DFT results

HSE gives SiSe (I41/amd) a formation energy of -0.33 eV/atom. r²SCAN predicts that BaSr3Zr4O12 (Pm) has a ρ of 5.62 g/cm^3, a decomposition energy (negative if stable) of 9 meV atom⁻¹ and a cohesive energy of the solid of 6.80 eV/atom. r²SCAN predicts that Ca5Si3(112) surface (I4/mcm) has an E_surf of 0.79 J/m^2. r²SCAN gives the (110) surface of κ-Co3AlC (Pm-3m) an E_surf of 2.51 J/m^2. r2SCAN+rVV10 predicts that RbNa5As2 (P3m1) has a calculated lowest direct bandgap of 0.29 eV and a calculated fundamental gap including spin–orbit effects of 0.20 eV. r²SCAN gives the (101) surface of La27WPt17 (P1) an E_surf of 0.80 J/m^2. the study of doping limits (r2SCAN, against HSE06's band edges) predicts that Hf2ZrN4 (Cmcm) has a depth of the n-type pinning level below the bottom of the conduction band of -1.49 eV, a p-type pinning level E_pin − E_VBM of 0.37 eV and a lower of the n-type and p-type doping limits of -1.49 eV. r2SCAN+U gives double perovskite Ca2CrWO6 a ρ of 6.01 g/cm^3. G0W0 with spin-orbit coupling predicts that SbSiTe3 (R-3) has a calculated E_gap of 0.79 eV. Experimentally, SbSiTe3 (R-3) has a band gap of 0.6 eV (powder, optical absorption edge). r2SCAN+D4 predicts that SbTe2 (P21/m) has a ρ of 5.87 g/cm^3, a decomposition energy (negative if stable) of 53 meV atom⁻¹ and a density of states at the Fermi energy of 0.03 per eV per atom. r²SCAN gives W2Mo3Si3(001) surface (Ibam) an E_surf of 2.42 J/m^2. r2SCAN+rVV10 gives Sc6O5 (C2/m) a cell volume per atom of 12.0 A^3/atom.